First-principles data

## Cu2GeTeS2 (Cc)
HSE06 results
formation energy: -0.30 eV/atom

## La2RhZn (Amm2)
r²SCAN results
formation energy: -0.54 eV/atom

## Zn16AsSe15 (#8)
r²SCANh results
formation energy: -0.82 eV/atom

## Zr2MoIn (#225)
r²SCAN results
formation energy: -0.19 eV/atom

## GdCuSb2 (P4/nmm)
r²SCAN+rVV10 results
formation energy: -0.72 eV/atom

## La5AgTe4 (#87)
r²SCAN results
formation energy: -1.50 eV/atom

## Rb8KNa15Sb8Se32 (I-4)
HSEsol results
formation energy: -0.88 eV/atom

## Zr16AlSi7 (I422)
r²SCAN results
formation energy: -0.77 eV/atom

## Zr3AlO (Cmcm)
r²SCAN+rVV10 results
formation energy: -1.45 eV/atom

## InSbSe (Pnma)
HSEsol results
formation energy: -0.43 eV/atom

## Cr3Si-type Mo3Sn
PBEsol results
formation energy: 0.02 eV/atom

## Ag2HgGeSe4 (#121)
HSE06+D3 results
formation energy: -0.24 eV/atom

## FeTaTe2 (#14)
r²SCAN+rVV10 results
formation energy: -0.27 eV/atom

## Na2Ti3O7 (#11)
r²SCAN results
formation energy: -3.02 eV/atom
observed: formation enthalpy = -3489.5 kJ/mol (298 K)

## Cu2PdTe6 (#162)
r²SCAN+rVV10 results
formation energy: -0.12 eV/atom

## scheelite-type NaReO4
HSE06 results
formation energy: -1.79 eV/atom
observed: formation enthalpy = -1057 kJ/mol, or -1.826 eV/atom (evaluated thermochemical data)

## ZnAlSbTe (#156)
r²SCAN+rVV10 results
formation energy: -0.37 eV/atom

## Zn3In2S6 (#156)
r²SCAN+rVV10 results
formation energy: -0.81 eV/atom

## CePd5Al2 (#139)
r²SCAN results
formation energy: -0.89 eV/atom

## CsGdCdS3 (#63)
r²SCAN results
formation energy: -1.67 eV/atom

## SrRhSb (#14)
r²SCAN+rVV10 results
formation energy: -0.86 eV/atom

## CoTcSb2O6 (#15)
r²SCAN+U results
formation energy: -1.44 eV/atom

## spinel Co2GeO4
r²SCAN+U results
formation energy: -1.59 eV/atom

## β-HgS (F-43m)
r²SCAN results
formation energy: -0.21 eV/atom
observed: formation enthalpy = -53.6 kJ/mol (black, cubic)

## alpha-LaB3O6
HSE06 results
formation energy: -2.89 eV/atom

## CoRu3 (#187)
r²SCAN results
formation energy: 0.11 eV/atom

## Zn3Mn9O16 (#115)
r²SCAN+U results
formation energy: -1.99 eV/atom

## Heusler Ni2TiGa (#225)
PBEsol results
formation energy: -0.58 eV/atom
observed: formation enthalpy = -170 kJ/mol (give or take 0.023, by high-temperature direct reaction calorimetry)

## CsCl-type SrCd
r²SCAN results
formation energy: -0.34 eV/atom

## Ag9GaSe6 (#198)
r²SCAN results
formation energy: -0.24 eV/atom
observed: Ag9GaSe6 (phase not stated): formation enthalpy = -413.1 kJ/mol, or -0.2676 eV/atom (298 K, EMF)

## Li2PdSn (#216)
r²SCAN results
formation energy: -0.59 eV/atom

## Hg4BeSe5 (#82)
r²SCANh results
formation energy: -0.41 eV/atom